{"formula": "fluorite ThO2", "case": "at the r²SCAN equilibrium geometry", "xc": "G0W0 and the Bethe-Salpeter equation, for the lowest exciton, which may be dark or indirect", "remark": "estimated for the indirect exciton, with the direct one at 6.59 eV", "computed Eg,opt [eV]": 6.30, "experiment": "band gap 6.0 eV (fluorite)"}
{"formula": "delta-Y2S3", "sg": "P21/m", "case": "on the r2SCAN structure", "xc": "r2SCAN with independent particles and HSE06's gap, where absorption reaches 1 per μm", "computed Eg,opt [eV]": 3.10, "experiment": "band gap 2.58 eV (monoclinic)"}
{"formula": "wurtzite CdS", "sg": "P63mc", "case": "on the r2SCAN+rVV10 structure", "xc": "r2SCAN+rVV10 with independent particles and G0W0's gap, where absorption reaches 1 per μm", "computed Eg,opt [eV]": 2.51, "experiment": "band gap 2.5 eV (298 K)"}
{"formula": "CsNbB2O6", "sg": "Pmn21", "case": "on the r2SCAN structure", "xc": "G0W0 and the Bethe-Salpeter equation, for the lowest exciton, which may be dark or indirect", "remark": "estimated for the indirect exciton, with the direct one at 4.90 eV", "computed Eg,opt [eV]": 4.59}
{"formula": "tetragonal BiOCl", "sg": "P4/nmm", "case": "on the r2SCAN+rVV10 structure", "xc": "G0W0 and the Bethe-Salpeter equation, for the lowest exciton, which may be dark or indirect", "remark": "estimated for the indirect exciton, with the direct one at 4.11 eV", "computed Eg,opt [eV]": 3.78, "experiment": "band gap 3.2 eV (tetragonal)"}
{"formula": "ZnSc2S4", "sg": "Fd-3m", "case": "at the r²SCAN equilibrium geometry", "xc": "r2SCAN with independent particles and HSE06's gap, where absorption reaches 1 per μm", "computed Eg,opt [eV]": 2.71, "experiment": "band gap 2.07 eV (powder, diffuse reflectance)"}
{"formula": "monazite-type SrCrO4", "case": "at the r²SCAN equilibrium geometry", "xc": "r2SCAN with independent particles and HSE06's gap, where absorption reaches 1 per μm", "computed Eg,opt [eV]": 4.31, "experiment": "band gap 2.44 eV"}
{"formula": "chalcopyrite AgGaSe2", "sg": "I-42d", "case": "at the r²SCAN equilibrium geometry", "xc": "r2SCAN with independent particles and HSE06's gap, where absorption reaches 1 per μm", "computed Eg,opt [eV]": 1.56, "experiment": "band gap 1.7 eV (optical absorption edge)"}
{"formula": "calcite-type GaBO3", "sg": "R-3c", "case": "at the r²SCAN equilibrium geometry", "xc": "G0W0 and the Bethe-Salpeter equation, for the lowest exciton, which may be dark or indirect", "computed Eg,opt [eV]": 6.77}
{"formula": "CoSb3 skutterudite", "case": "at the r²SCAN equilibrium geometry", "xc": "r2SCAN with independent particles and HSE06's gap, where absorption reaches 1 per μm", "computed Eg,opt [eV]": 0.97, "experiment": "band gap 0.03 eV (skutterudite, ultraviolet photoemission spectroscopy)"}
{"formula": "zinc-blende ZnSe", "sg": "F-43m", "case": "at the r²SCAN equilibrium geometry", "xc": "r2SCAN with independent particles and G0W0's gap, where absorption reaches 1 per μm", "computed Eg,opt [eV]": 2.78, "experiment": "band gap 2.8 eV (bulk)"}
{"formula": "M-type hexaferrite BaFe12O19", "case": "using the r2SCAN+U-optimized structure", "xc": "r2SCAN+U with independent particles and HSE06's gap, where absorption reaches 1 per μm", "remark": "by direct transitions alone, 0.49 eV above the indirect gap", "computed Eg,opt [eV]": 3.17}
{"formula": "Gd4GaSbS9", "sg": "Aea2", "case": "at the r²SCAN equilibrium geometry", "xc": "r2SCAN with independent particles and HSE06's gap, where absorption reaches 1 per μm", "remark": "by direct transitions alone, 0.09 eV above the indirect gap", "computed Eg,opt [eV]": 3.20, "experiment": "band gap 2.41 eV (orthorhombic)"}
{"formula": "chalcopyrite AgGaTe2", "case": "structure relaxed with r2SCAN+rVV10", "xc": "r2SCAN+rVV10 with independent particles and HSE06's gap, where absorption reaches 1 per μm", "computed Eg,opt [eV]": 1.40, "experiment": "band gap 1.36 eV"}
{"formula": "marcasite-type RuP2", "sg": "Pnnm", "case": "on the r2SCAN structure", "xc": "G0W0 and the Wannier-Mott model, for the lowest exciton, which may be dark or indirect", "remark": "estimated for the indirect exciton, with the direct one at 1.36 eV, and with the binding by the Wannier–Mott model", "computed Eg,opt [eV]": 0.93, "experiment": "optical gap 0.8 eV (298 K)"}
{"formula": "Li2TiGeO5", "sg": "P4/nmm", "case": "at the r²SCAN equilibrium geometry", "xc": "r2SCAN with independent particles and G0W0's gap, where absorption reaches 1 per μm", "remark": "by direct transitions alone, 0.49 eV above the indirect gap", "computed Eg,opt [eV]": 7.01}
{"formula": "hexagonal GaS", "case": "structure relaxed with r2SCAN+rVV10", "xc": "r2SCAN+rVV10 with independent particles and HSE06's gap, where absorption reaches 1 per μm", "remark": "by direct transitions alone, 0.61 eV above the indirect gap", "computed Eg,opt [eV]": 2.94, "experiment": "band gap 2.5 eV"}
{"formula": "defect chalcopyrite HgIn2Te4", "sg": "I-4", "case": "on the r2SCAN+rVV10 structure", "xc": "G0W0 and the Wannier-Mott model, for the lowest exciton, which may be dark or indirect", "remark": "with the binding by the Wannier–Mott model", "computed Eg,opt [eV]": 1.44, "experiment": "band gap 0.86 eV (defect chalcopyrite, 298 K, structure assignment uncertain)"}
{"formula": "CdCl2", "sg": "R-3m", "case": "structure relaxed with r2SCAN+rVV10", "xc": "G0W0 and the Bethe-Salpeter equation, for the lowest exciton, which may be dark or indirect", "remark": "estimated for the indirect exciton, with the direct one at 5.51 eV", "computed Eg,opt [eV]": 5.32, "experiment": "band gap 6.4 eV (single crystal, near-normal-incidence reflectance)"}
{"formula": "orthorhombic LaInO3", "sg": "Pnma", "case": "at the r²SCAN equilibrium geometry", "xc": "r2SCAN with independent particles and HSE06's gap, where absorption reaches 1 per μm", "computed Eg,opt [eV]": 4.74}
{"formula": "LiIO3", "sg": "P63", "case": "on the r2SCAN structure", "xc": "r2SCAN with independent particles and HSE06's gap, where absorption reaches 1 per μm", "remark": "by direct transitions alone, 0.08 eV above the indirect gap", "computed Eg,opt [eV]": 5.33, "experiment": "band gap 4.0 eV (room-temperature experimental gap)"}
{"formula": "cubic Ag2MoO4", "case": "at the r²SCAN equilibrium geometry", "xc": "r2SCAN with independent particles and HSE06's gap, where absorption reaches 1 per μm", "computed Eg,opt [eV]": 4.04, "experiment": "optical gap 3.38 eV (the highest of five samples, the lowest being 3.30 eV, at an unstated temperature, by diffuse reflectance, on a powder)"}
{"formula": "α-CoI2", "sg": "P-3m1", "case": "on the r2SCAN+U+rVV10 structure", "xc": "r2SCAN+U+rVV10 with independent particles and HSE06's gap, where absorption reaches 1 per μm", "computed Eg,opt [eV]": 2.92}
{"formula": "CsSc(SeO3)2", "sg": "Pnma", "case": "on the r2SCAN structure", "xc": "r2SCAN with independent particles and HSE06's gap, where absorption reaches 1 per μm", "computed Eg,opt [eV]": 5.90, "experiment": "optical gap 5.2 eV (298 K, UV-vis diffuse reflectance)"}